Compound & Space group & System & Method & Remark & Result & experiment \\
\hline
ZrTeHI & #160 & - & rVV10 & - & C33 45.47 GPa; C44 9.96 GPa; isotropic Poisson ratio (VRH) 0.259 & - \\
Pd5Au2Cu & #139 & gold-site platinum, 12.5% Pt & r2SCAN+SOC & - & DOS within ~0.4 eV of EF 1.024 states/eV per atom & - \\
InTe & #225 & indium-site arsenic, 12.5% As & PBEsol & - & cell parameter a 6.124 Å; average nearest-neighbor distance at the 6-coordinate dopant site 2.985 Å; change in average atomic volume -1.587 % & - \\
Y4Rh2Au & #166 & - & HSE06 & - & DOS within ~0.2 eV of EF 0.475 states/eV per atom & - \\
Cu2In2S3Te & #5 & copper-site lead, 1 in 8 & r2SCAN & - & ΔE_sub 1.16 eV & - \\
RuIrCo3 & Imm2 & (010) surface, 5.3 Å film & HSE06 & doubtful & work function 4.55 eV & - \\
Al2S2Se & #12 & - & rev-vdW-DF2 & - & directionally averaged hole effective mass (harmonic mean) 0.635 m_e; G_VRH 19.38 GPa; Hill-averaged Young's modulus 49.17 GPa; isotropic Poisson ratio (VRH) 0.268 & - \\
SrZn2 & #191 & - & HSE06 & - & DOS within ~0.2 eV of EF 0.610 states/eV per atom; ⟨vF⟩ 7.105 10⁵ m/s & - \\
CrRhNi6 & P-6m2 & Pd substituting for Ni (site 1 of 2), 1 in 18 & PBEsol & - & DOS within ~0.4 eV of EF 1.696 states/eV per atom; near-EF spin polarization 14.37 %; total magnetization of the cell 9.186 μ_B; maximum site-projected spin moment 1.905 μ_B & - \\
Co2LiGe & P4/mmm & - & r2SCAN & - & average volume per atom 11.0 A^3/atom & Co2LiGe (Fm-3m): volume 11.41 Å³/atom (diffraction) \\
BaScAu & P4/nmm & (100) surface, 12.0 Å film & HSE06 & - & work function 2.51 eV & - \\
CsLaTe2 & #166 & - & HSE06 & - & calculated bandgap energy 2.25 eV & - \\
Nb8Pd & I4/mmm & - & r2SCAN+SOC & - & DOS within ~0.4 eV of EF 0.880 states/eV per atom & - \\
Al2WO6 & #136 & tungsten-site molybdenum, 1 in 4 & DD-RSH-CAM & - & calculated width of the largest electronic gap close to EF 3.776 eV; calculated energy gap between occupied and unoccupied states 3.776 eV & - \\
(11-20) NiPtO3 surface & #148 & 10.3 Å film & r2SCAN+rVV10 & not the ground state & CBM depth below vacuum 6.36 eV & - \\
CaIr2Sn2 & #129 & - & HSE06 & doubtful: it includes the strain energy of another functional's geometry & formation energy -0.52 eV/atom & - \\
SbTeBr & P3m1 & sheet, 2 layers & LDA & doubtful & CBM depth below vacuum 5.62 eV & - \\
Pb2O3 & - & (001) surface slab, about 9 Å thick, with Ge for the outermost Pb & PBEsol & - & CBM depth below vacuum 5.46 eV & - \\
(100) TaIr2Cu surface & #139 & 5.9 Å film & HSE06 & - & DOS within ~0.2 eV of EF 0.453 states/eV per atom & - \\
(100) Ag13In2 surface & #2 & 9.9 Å film & r2SCAN & - & ⟨dNN⟩ 2.837 Å; slab thickness d between the centres of the outermost atoms 9.437 Å; min. internuclear distance 2.792 Å & - \\
Ta2ReS5Se & #8 & 2D sheet, 2 layers & LDA & - & DOS within ~0.2 eV of EF 0.403 states/eV per atom & - \\
Y3Fe2B2N3 & #139 & - & vdW-DF2 & - & calculated bandgap energy 0.00 eV & - \\
Sc6NiGa5 & #65 & - & PBEsol & - & min. optical phonon freq. at Γ (imag. as negative) -72.07 cm^-1 & - \\
MgHfNi & #189 & - & r2SCAN & - & density 8.620 g cm⁻³; ⟨dNN⟩ 2.622 Å; cell parameter a 7.068 Å; lattice parameter c 3.493 Å; average distance between Hf and its 11 nearest neighbours 2.928 Å & - \\
SnGe2C & #187 & neutral germanium-on-tin antisite, 32-atom cell & r2SCAN & - & average outward movement of the atoms coordinating the defect site -0.118 Å; maximum change in position of a host atom 0.118 Å & - \\
BaMg2AuZn & #107 & - & HSE06 & doubtful: it includes the strain energy of another functional's geometry & formation energy -0.36 eV/atom & - \\
Hf2Zr6ON & #225 & - & r2SCAN & - & average volume per atom 18.7 A^3/atom & - \\
PdNi5Se8 & #119 & neutral selenium-on-nickel antisite (4-fold site), 28-atom cell & HSE06 & - & DOS within ~0.4 eV of EF 0.390 states/eV per atom & - \\
alpha2-Ti3Al & - & titanium-site scandium, 1 in 18 & r2SCAN+SOC & doubtful: it includes the strain energy of another functional's geometry & ΔE_sub 0.48 eV & - \\
FeCo6Pd & P3m1 & (11-20) surface, 3.8 Å film & HSE06 & doubtful: the run may have ended in a false, metastable or unconverged electronic or spin state & net spin moment 1.94 Bohr magnetons per atom & - \\
MgBi2Te4 & #166 & 2D sheet, 1 layer & GAM & doubtful: it includes the strain energy of another functional's geometry & formation energy -0.15 eV/atom & - \\
AgCuAu2Sn2 & Cmme & (010) surface, 19.9 Å film & LDA & - & work function 4.65 eV & - \\